Simulation summary

formula & space group & theory & result & measured \\
\hline
PdZr3S6 & P31m & HSE06 hybrid DFT & computed least direct gap 1.56 eV & - \\
hexagonal Ba$_{3}$SnO$_{3}$Te & P6$_{3}$mc & HSE06 hybrid DFT & computed least direct gap 2.47 eV & - \\
tetragonal BaMg$_{2}$PbSn & P4/nmm & DFT (PBEsol) & phonon-limited resistivity at 300 K along the best direction 14.27 μΩ cm; ratio of the highest to the lowest resistivity by direction 38.10; phonon-limited resistivity at 77 K by Ziman's formula 4.67 μΩ cm; rise of the phonon-limited resistivity with temperature at 300 K 0.343 % per K; Drude lifetime of the electrons at 300 K 13.0 fs; plasma energy in PBEsol 4.22 eV & - \\
hexagonal Tl$_{3}$PO$_{3}$S & P6$_{3}$ & r2SCAN+rVV10 & density 6.93 g/cm³; energy above competing phases 44 meV/atom; cohesive energy 4.15 eV/atom & - \\
trigonal Ca$_{5}$MgTi$_{6}$O$_{18}$ & P3 & HSE06 hybrid DFT & computed band gap 4.6 eV & - \\
tetragonal LuIr$_{2}$Si$_{2}$ & P4/nmm & isotropic Eliashberg theory in r2SCAN & superconducting temperature by isotropic Eliashberg theory 2.8 K & - \\
cubic LiNiIn$_{2}$ & Fm$\bar{3}$m & r2SCAN meta-GGA & formation energy -0.3 eV per atom & - \\
tetragonal Sr$_{2}$GaNbO$_{6}$ & I4/m & r2SCANh & computed band gap 4.8 eV & band gap 3.8 eV (powder, diffuse reflectance) \\